compound  symmetry  system  experimental value  theory  remark  result
C₂Ge₆PbSi₇  Imm2  -  -  r2SCAN  -  longest Si–neighbour distance in the first coordination sphere 2.313 angstrom
Ag₂Ga₂LaSr  P3̄m1  -1.2% uniaxial deformation along [112̄0]  -  HSE06  doubtful: it relaxed to a cell whose proportions differ from the given one's by over 8%; without LO-TO splitting  highest-frequency Γ mode without LO–TO splitting 156 cm-1
Ga₄SrZn  P6/mmm  -  -  PBEsol  -  lowest zone-center optical phonon frequency (negative if imaginary) 52.08 cm-1
F₃H₂P  Cmcm  pressure: 0.5 GPa  -  optB88-vdW  -  cell volume per atom 11 Å3/atom
Cu₂Ir  P3̄m1  -  -  HISS  -  theoretical Eg 0.0 eV
BaClSe  Immm  -  -  PBEsol  -  theoretical Eg^dir 1.503 eV
AgRh₂Y₃  P4/mmm  -  -  HSE06  -  lowest zone-center optical phonon frequency (negative if imaginary) 58.72 cm-1
NiSi₄Zr  R3̄m  in the TiNiSi₄ lattice  -  PBEsol  -  DOS near EF (about ±0.2 eV) 0.244 states/eV per atom
CoPt4Ni  P4/mmm  +0.75% uniaxial strain along [100]  -  MACE-MPA-0 (machine-learned potential)  -  lowest zone-center optical phonon frequency (negative if imaginary) 63.98 cm-1
IrV₃  Fm3̄m  -  IrV3 (Pm-3n): volume = 13.70 Å³/atom (diffraction)  LDA  -  cell volume per atom 13 Å3/atom
AsBa₂PS₆  R3  -  -  rVV10  -  electron band mass 0.36 m_e
WV2C3  Amm2  -  -  PET-OMat-S (machine-learned potential)  -  cell volume per atom 10 Å3/atom
Rh2ZnAl  P4/mmm  -  -  PBEsol  -  lowest zone-center optical phonon frequency (negative if imaginary) 140.9 cm-1; phonon resistivity ρph perpendicular to c at T = 300 K 3.295 μΩ·cm; 300 K lattice-scattering resistivity along c 3.846 μΩ·cm; EPC constant λ 0.102; average distance an electron travels between collisions at 300 K 35.27 nm
KNa2P  Pmmn  -  -  WC  -  lowest zone-center optical phonon frequency (negative if imaginary) 55.88 cm-1
BiGaPTl  Cc  -  -  MACE-MPA-0 (machine-learned potential)  -  shear modulus (VRH average) 14.40 GPa; aggregate Young's modulus Y (VRH) 38.86 GPa; νH 0.349; polycrystalline longitudinal sound velocity 2.951 km/s; transverse wave speed cT in a polycrystalline solid 1.420 km/s; Debye temperature from elastic wave velocities 153.2 K
CdPbSe₃Sn  P3m1  -  -  CAM-B3LYP  -  theoretical Eg^dir 2.889 eV
Ag₂GeSSe₃Zn  Cm  -  -  HSE06  -  theoretical Eg 1.0 eV
VWSi2C4  P3m1  on the lattice of HfWSi2C4  -  BLYP  -  theoretical Eg 0.0 eV
CaLaGa4  Imm2  -  -  vdW-DF-C09  -  cell volume per atom 22 Å3/atom
PbSnS2  C2/m  -  -  r2SCAN  -  cell volume per atom 26 Å3/atom
Ga₂In₃MgO₈  Imm2  -  -  BLYP  -  DOS near EF (about ±0.4 eV) 0.096 states/eV per atom
Ce₂GeMn₂Si  P4mm  -  -  r2SCAN  -  cell volume per atom 19 Å3/atom
Hf₄InRh  P4/mmm  +2.4% (001) biaxial strain  -  r2SCAN+rVV10  -  DOS near EF (about ±0.2 eV) 0.588 states/eV per atom
AlAsPTl  P3m1  in the InAlPAs lattice  -  M06-2X  -  theoretical Eg 2.8 eV